Computed values

According to hybrid DFT (HSE06), ScTa2Ru(010) surface (Immm) (d_slab = 4.5 Å) has a work function of 4.15 eV.
According to DFT (r2SCAN), the (11-20) surface of BaCu (R-3m) (8.7 Å film) has a mean nearest-neighbour distance of 2.826 Å, a film thickness measured between the outermost atomic centers of 6.753 Å and a minimum atomic pair distance r_min of 2.442 Å.
At the r2SCAN+SOC level, tungsten incorporated on the niobium sublattice in Nb2Ru6B (Fm-3m) (1 in every 8 substituted) shows a ΔE_sub of 0.90 eV.
According to DFT (r2SCAN), the (11-20) surface of Ni2AuSn2 (P3m1) (8.5 Å film) has a mean nearest-neighbour distance of 2.556 Å, a film thickness measured between the outermost atomic centers of 6.774 Å and a minimum atomic pair distance r_min of 2.466 Å.
At the HISS level, AlB2-type MgB2 (P6/mmm) shows a near-Fermi-level density of states (DOS, window half-width ≈ 0.4 eV) of 0.150 states/eV per atom.
At the AM05 level, Fe2Sb3(10-11) surface (R-3c) (d_slab = 5.2 Å) shows a net magnetization of 0.50 μ_B/atom.
According to DFT (r2SCAN), Ga6Al2P3As5 (Pm) has a cell parameter a of 7.907 Å, a b lattice parameter of 3.954 Å and a c-axis lattice parameter of 11.18 Å.
According to SCAN, Ti3VN4 (Pm-3m) has a spin polarization around the Fermi energy of 23.16 % and a largest on-site spin moment of 1.746 Bohr magnetons.
At the DFT (r2SCAN) level, Ni substituting for Ag in MnAu2Ag (I-4m2) (1 in 9) shows a ΔE_sub of 0.14 eV.
At the DFT (LDA) level, SrScSn(100) surface (P4/nmm) (d_slab = 11.9 Å) (remark: doubtful: it includes the strain energy of another functional's geometry) shows a surface energy of 0.96 J/m^2.
At the DSH level, CsCdBr3 (P6_3/mmc) shows a theoretical maximum gap around the Fermi energy of 5.817 eV and a theoretical E_LUMO − E_HOMO of 5.817 eV. Experiment gives it an optical gap of 4.1 eV (experimental value quoted from earlier work).
According to WC, ScAu5(10-10) surface (P-62m) (d_slab = 8.6 Å) has a near-Fermi-level density of states (DOS, window half-width ≈ 0.2 eV) of 0.335 states/eV per atom.